Computed values

formula & space group & theory & V_RPA [A^3/atom] & lab value \\
\hline
Mg5Si2O8F2 & P21/c & the RPA on the volume (on r2SCAN's orbitals) & 10.48 & volume = 10.29 Å³/atom (296 K, diffraction) \\
HO8V3 & P21/m & the RPA on the volume (on r2SCAN's orbitals) & 11.27 & - \\
H4Li2Mg & Pbam & the RPA on the volume (on r2SCAN's orbitals) & 9.28 & - \\
F4MgSn & C2 & the RPA on the volume (on r2SCAN's orbitals) & 14.42 & - \\
sodium metaborate & R-3c & the RPA on the volume (on PBEsol's orbitals) & 10.86 & volume = 11.08 Å³/atom (diffraction) \\
Cs2Li2O4Si & P-1 & the RPA on the volume (on r2SCAN's orbitals) & 15.79 & - \\
B2FeNb2 & P4/mbm & the RPA on the volume (on r2SCAN's orbitals) & 11.42 & - \\
LiRh & P-6m2 & the RPA on the volume (on r2SCAN's orbitals) & 13.20 & - \\
MgB3O3(OH)5·5H2O & P-1 & the RPA on the volume (on r2SCAN's orbitals) & 7.78 & - \\
CsLiBr2 & P4/nmm & the RPA on the volume (on r2SCAN's orbitals) & 32.01 & - \\
MgTeF6 & R-3 & the RPA on the volume (on r2SCAN's orbitals) & 14.34 & - \\
Au3NaO4 & Pm-3n & the RPA on the volume (on PBEsol's orbitals) & 13.11 & - \\